Calculated properties

* CoMn [Pm-3m]: PBEsol+DMFT calculated energy band gap 0.0 eV
* 2H-ScCuO2 [P63/mmc]: LDA calculated energy band gap 2.3 eV; vs measured: ScCuO2 (phase not stated): optical gap = 3.3 eV
* Mo2WS5Te [P3m1]: TASK (remark: doubtful: the gap is so narrow that the bands may be crossed or inverted) calculated energy band gap 0.0 eV
* CsZnInF6 [P312]: r2SCAN calculated energy band gap 5.1 eV
* A15 InNb3, at a pressure of 3 GPa: PBEsol+DMFT calculated energy band gap 0.0 eV; vs measured: InNb3 (Pm-3n) at ambient pressure: band gap = 0 eV (a metal, no gap)
* SnS [Pnma], +2.4% uniaxial strain along [001]: RS-DDH calculated energy band gap 0.8 eV; vs measured: unstrained SnS (Pnma): band gap = 1.01 eV (powder, diffuse reflectance spectroscopy)
* HP3-silicon(IV) sulfide: LDA calculated energy band gap 2.6 eV
* La4N2S3 [C2/c], uniaxial strain ε = +3% along [010]: TASK calculated energy band gap 2.8 eV
* PtHf2S6 [P-3m1]: LDA calculated energy band gap 0.7 eV
* Al4FeMn3 [P4/mmm], (110) biaxial strain, ε = -1.5%: LDA calculated energy band gap 0.0 eV
* NiMoHfSi2 [I-4m2], lattice parameters set to HfCoNiSi2 values: GAM calculated energy band gap 0.0 eV
* LiBaAs [P4/nmm]: MS2 calculated energy band gap 0.4 eV
* Na2CsSbSeS3 [Cm]: evGW@r²SCAN calculated energy band gap 4.8 eV
* GaMnInF6 [P312], (0001) biaxial strain, ε = -3%: evGW0@r²SCAN calculated energy band gap 6.5 eV
* Rb2HOBr [P21/m]: rMS-RPBEl calculated energy band gap 4.0 eV
* Sn2Si [P-3m1]: TASK calculated energy band gap 0.0 eV
* L12 Rh3Ti, +3% uniaxial deformation along [001], cell otherwise fixed: HSE06 calculated energy band gap 0.0 eV; vs measured: unstrained Rh3Ti (Pm-3m): band gap = 0 eV (a metal, no gap)
* GaB4As3PSb [P1], uniaxial strain ε = -1.6% along [100]: LDA calculated energy band gap 0.8 eV
* Sn2Ca [P-3m1], uniaxial strain ε = +1.5% along [11-20]: LDA calculated energy band gap 0.0 eV
* Al2Se2Te [I41md], at a pressure of 2 GPa: mBJ calculated energy band gap 3.0 eV
* InBPSb [R3m]: LDA calculated energy band gap 0.0 eV
* Zn5HgTe6 [C222]: LDA calculated energy band gap 0.6 eV
* LiGaS2 [I-42d]: HISS calculated energy band gap 4.8 eV; vs measured: LiGaS2 (orthorhombic Pna21): band gap = 4.15 eV (single crystal, optical absorption)
* AgCu4 [C2/m]: HSE06 calculated energy band gap 0.0 eV